Crystal  Space group  System  Theory  Remark  Calculated band-gap energy [eV]  measured
Ga2TeSe  R3m  -  DFT (LDA)  doubtful: the gap is so narrow that the bands may be crossed or inverted  0.1  GaTe0.5Se0.5 (alloy, monoclinic, C2/m): band gap 1.8 eV (nanostructure, photoluminescence)
GaAlCO  P3m1  under 10 GPa  MS2  -  0.0  -
Sn4GeSiO8  P3m1  -  mBJ  -  2.1  -
hafnium zirconium niobium oxide Hf2ZrNbO8  Pmm2  biaxially strained by +2% in the (001) plane  r2SCAN+rVV10  -  0.0  -
WCrO6  Amm2  -  rev-vdW-DF2  -  1.0  -
Sn2Ge3SiN8  Pm  -  DFT (PBE)  -  1.2  -
rutile SnO2  -  -  r2SCAN+rVV10  -  1.7  band gap 3.6 eV (n-type)
YScSi2O7  C2  +3% biaxial strain in the (010) plane  PBE0  -  7.3  -
barium hafnium titanium oxide Ba3HfTi2O9  P4mm  -3% strain along [001], no Poisson relaxation  r2SCANh  -  2.9  -
cubic perovskite NdAlO3  Pm-3m  -  r2SCAN+rVV10  not the ground state  0.0  -
W-Ru compound WRu  P-6m2  -  DFT (PBEsol)  -  0.0  WRu (phase not stated): band gap 0 eV (a metal, no gap)
rock-salt CsCl  -  -  GW (G0W0@PBE)  -  7.6  CsCl (Pm-3m): band gap 8.3 eV
yttrium bismuth telluride YBiTe3  R3m  biaxially strained by +0.8% in the (0001) plane  PBE+D3(BJ)  -  0.9  -
SnMoS2Se2  -  2D sheet  HSE03  -  0.0  -
indium gallium aluminum phosphide InGaAlP3  P3m1  -  HSEsol  -  1.9  -
WSSe  Cm  biaxially strained by +1.6% in the (100) plane  PBE+D3(BJ)  -  0.7  WSSe (P3m1): optical gap 1.89 eV (film, 1 layer, 4 K, reflectance contrast and photoluminescence)
gallium aluminum antimonide GaAlSb2  P-4m2  -  DFT (PBEsol)  -  0.4  -
Na6S5O  P31m  biaxially strained by +3.6% in the (0001) plane  PBE+D3(BJ)  -  1.0  -
Al3As2Sb  P3m1  -  HSEsol  -  1.3  -
Hg4STe3  P-4m2  -  DFT (r2SCAN)  -  0.0  -
rhenium platinum sulfide RePtS4  P2/m  -  DFT (r2SCAN)  -  0.0  -
rubidium bromide RbBr  Pm-3m  biaxially strained by +1% in the (001) plane  GW (G0W0@PBE)  -  6.8  unstrained RbBr (Fm-3m): band gap 7.2 eV
tungsten oxide WO3  Pm-3m  biaxially strained by +0.5% in the (001) plane  GW (G0W0@PBE)  -  1.0  WO3 (P21/c): band gap 2.6 eV (n-type)
BaSrZrTiO6  Pmm2  -  PBE0  -  4.8  -